formula & symmetry & case & method & remark & result & expt. \\
\hline
bismuth monotelluride & P$\bar{3}$m1 & - & r²SCAN+rVV10 & - & formation energy per atom -0.23 eV per atom & formation enthalpy = -34 kJ/mol (298 K, EMF of concentration cells) \\
MgTeO$_{4}$ & P2$_{1}$/c & - & r²SCAN+rVV10 & - & Wulff-shape surface energy Σγ_hkl A$_{hkl}$/ΣA_hkl 1.50 J m⁻²; Wulff area fraction of the main facet family 35 %; degree of flatness of the equilibrium particle shape 1.02; elongation of the Wulff shape 1.41; sphericity of the Wulff shape 0.92; E$_{f}$ of a 5 nm nanoparticle -1.708 eV per atom & - \\
ordered Cd$_{0.25}$Zn$_{0.75}$S & P$\bar{4}$3m & - & HSE06 hybrid DFT & - & calculated smallest valence-to-conduction band separation at the same k-point 2.88 eV; calculated fundamental gap including spin–orbit effects 2.85 eV; density ρ 4.27 g cm⁻³; signed distance to the hull of all other phases (positive above) 16 meV per atom & Cd0.25Zn0.75S (alloy, P63mc): band gap = 3.2 eV (film, optical absorption) \\
Rh$_{3}$Co$_{2}$ & R$\bar{3}$m & - & r2SCAN meta-GGA & - & density ρ 11.02 g cm⁻³; signed distance to the hull of all other phases (positive above) 60 meV per atom; atomization energy per atom 5.12 eV per atom; Fermi-level density of states 0.95 per eV per atom & - \\
In$_{8}$FeCd$_{7}$Cs$_{8}$F$_{48}$ & Cm & - & r2SCAN meta-GGA & the magnetic order is undecided & max. atomic moment 3.39 μB; saturation magnetisation μ_0M_s 0.04 T; min(E$_{non}$-FM) − E$_{FM}$ 0.0 meV per magnetic atom & - \\
SmNdS$_{3}$ & Pnma & - & HSE06 hybrid DFT & - & density ρ 5.59 g cm⁻³; signed distance to the hull of all other phases (positive above) -7 meV per atom & - \\
CaB$_{2}$C$_{4}$ & Amm2 & - & HSE06 hybrid DFT & - & calculated smallest valence-to-conduction band separation at the same k-point 0.33 eV & - \\
ordered AlSb$_{0.125}$As$_{0.875}$ & F$\bar{4}$3m & - & HSE06 hybrid DFT & - & calculated fundamental gap including spin–orbit effects 1.51 eV & - \\
Sm3SbO3 & C2/m & - & r2SCAN meta-GGA & - & G 44 GPa; modulus of elasticity in tension 115 GPa & - \\
V4SiC3 & P63/mmc & neutral Si vacancy & r2SCAN meta-GGA & - & change in net magnetic moment per vacancy 0.00 μB & - \\
ZrRb$_{2}$As$_{2}$ & Ibam & - & r2SCAN meta-GGA & - & calculated bandgap energy 0.94 eV & - \\
ordered inverse spinel magnesium gallate & P4$_{1}$22 & neutral V$_{\mathrm{O}}$, O-rich regime & HSE06 hybrid DFT & - & E$_{form}$ 5.29 eV & - \\